Task: estimate the r²SCAN result for ordered Sn$_{0.125}$Ge$_{0.625}$Si$_{0.25}$ [Cmm2] ((001) in-plane biaxial strain of +4.5%) (remark: without LO-TO splitting).
Answer: highest zone-center phonon 361 cm⁻¹

Task: estimate the PET-MAD-S 1.6 (machine-learned potential) result for SnGaTlHgBr$_{4}$ [Cm] (remark: without LO-TO splitting).
Answer: highest zone-center phonon 132 cm⁻¹

Q: What does HSE06 give for H$_{4}$NF [P$\bar{4}$3m] (remark: without LO-TO splitting)?
A: The highest zone-center phonon is 3190 cm⁻¹.
Experiment gives H4NF (P63mc) a highest zone-centre phonon of 2876 cm⁻¹ (powder, Raman spectroscopy).

Q: What does MACE-MPA-0 (machine-learned potential) give for Co2Al2PbSi [Imma] (on the lattice of Co2Al2SiGe) (remark: without LO-TO splitting)?
A: The highest zone-center phonon is 480 cm⁻¹.

Q: What does MACE-MPA-0 (machine-learned potential) give for ZrGeO4 [Cmmm] (remark: without LO-TO splitting)?
A: The highest zone-center phonon is 742 cm⁻¹.
Measurements on ZrGeO4 (I41/a) find a highest zone-centre phonon of 802 cm⁻¹ (powder, Raman spectroscopy).

Task: estimate the PBEsol result for Ag2SnCdCl6 [R3] (remark: without LO-TO splitting).
Answer: highest zone-center phonon 241 cm⁻¹

Q: What does r²SCAN+D3(BJ) give for SiH$_{3}$I [Pmn2$_{1}$] (remark: without LO-TO splitting)?
A: The highest zone-center phonon is 2261 cm⁻¹.

Task: estimate the CHGNet 0.3.0 (machine-learned potential) result for AlVO4 [F-43m] (remark: without LO-TO splitting).
Answer: highest zone-center phonon 959 cm⁻¹

Q: What does r²SCAN give for HgSrBaP$_{2}$ [Cmc2$_{1}$] (remark: without LO-TO splitting)?
A: The highest zone-center phonon is 252 cm⁻¹.

Q: What does HSE06 give for CuScS2 [I-42d] (on the lattice of CuInS2) (remark: without LO-TO splitting)?
A: The highest zone-center phonon is 351 cm⁻¹.

Task: estimate the GFN1-xTB (tight binding) result for SnGe6Si [I-4] (+1% biaxial strain in the (001) plane) (remark: without LO-TO splitting).
Answer: highest zone-center phonon 300 cm⁻¹

Task: estimate the r²SCAN+D4 result for Mg$_{2}$SrP$_{2}$O$_{8}$ [R$\bar{3}$] (remark: without LO-TO splitting).
Answer: highest zone-center phonon 1194 cm⁻¹

Q: What does r²SCAN give for Hg3STe2 [Imm2] (remark: without LO-TO splitting)?
A: The highest zone-center phonon is 239 cm⁻¹.

Q: What does r²SCAN give for Sn$_{4}$NiIr [P4/mmm] (remark: without LO-TO splitting)?
A: The highest zone-center phonon is 188 cm⁻¹.

Q: What does PBEsol give for ordered Ge$_{0.4}$Si$_{0.6}$ [R3m] (remark: without LO-TO splitting)?
A: The highest zone-center phonon is 483 cm⁻¹.

Task: estimate the rVV10 result for Sr$_{3}$Na$_{3}$AsSb$_{2}$ [P$\bar{6}$2m] (remark: without LO-TO splitting).
Answer: highest zone-center phonon 195 cm⁻¹

Q: What does PET-OMat-S (machine-learned potential) give for PtLaC$_{2}$ [Amm2] (remark: without LO-TO splitting)?
A: The highest zone-center phonon is 1324 cm⁻¹.

Task: estimate the PBEsol result for W$_{2}$Ca$_{3}$N$_{6}$ [I4/mmm] (remark: without LO-TO splitting).
Answer: highest zone-center phonon 923 cm⁻¹

Q: What does HSE06 give for IrV [Pmma] (fixed CrIr cell) (remark: without LO-TO splitting)?
A: The highest zone-center phonon is 304 cm⁻¹.

Q: What does MACE-MPA-0 (machine-learned potential) give for Al$_{2}$CuNiPt$_{2}$Ti$_{2}$ [P$\bar{4}$m2] (ε_[001] = -2%, uniaxial) (remark: without LO-TO splitting)?
A: The highest zone-center phonon is 307 cm⁻¹.

Q: What does HSE06 give for Zn$_{7}$Hf [Fm$\bar{3}$m] (remark: without LO-TO splitting)?
A: The highest zone-center phonon is 196 cm⁻¹.

Task: estimate the HSE06 result for AlCuAg [I4mm] (remark: without LO-TO splitting).
Answer: highest zone-center phonon 244 cm⁻¹

Task: estimate the GFN1-xTB (tight binding) result for Al$_{2}$Ga$_{3}$BAs$_{6}$ [P3m1] (remark: without LO-TO splitting).
Answer: highest zone-center phonon 587 cm⁻¹

Q: What does HSE06 give for Mn2RuC6N6 [P-31m] (remark: not the ground state; without LO-TO splitting)?
A: The highest zone-center phonon is 2206 cm⁻¹.